At the optPBE-vdW level, SnSe (stannous selenide) (space group P6$_{3}$mc) shows a mean atomic volume of 31.0 A^3/atom. Measurements on SnSe (Fm-3m) find a volume of 27.27 Å³/atom (diffraction).

At the DFT-PBEsol level, TiCoGe (space group P-62m) (+3.6% biaxial strain in the (0001) plane, other dimensions held) shows a net magnetization of 0.15 μ_B/atom.

At the HSEsol level, PdNiSn4 (space group P4/mmm) (at 2 GPa) shows a DOS within ~0.2 eV of E$_{F}$ of 0.313 states/eV per atom.

At the Stillinger-Weber (force field) level, Cd$_{2}$Hg$_{3}$Te$_{5}$ (space group I$\bar{4}$m2) shows a mean atomic volume of 33.8 A^3/atom.

According to MN15-L, Ba$_{2}$GaSbO$_{6}$ (space group Fm$\bar{3}$m) has a theoretical bandgap energy of 1.80 eV.

At the Hartree-Fock level, In$_{2}$Al$_{2}$SbAs$_{3}$ (space group Cm) shows a mean atomic volume of 28.0 A^3/atom.

According to PBEsol+D3, GaAl$_{3}$As$_{3}$Sb (space group Cm) (remark: doubtful: it includes the strain energy of another functional's geometry) has an E$_{f}$ of -0.31 eV/atom.

According to SevenNet-l3i5 (machine-learned potential), AlGaSe$_{3}$ (space group Cc) has a mean atomic volume of 29.1 A^3/atom.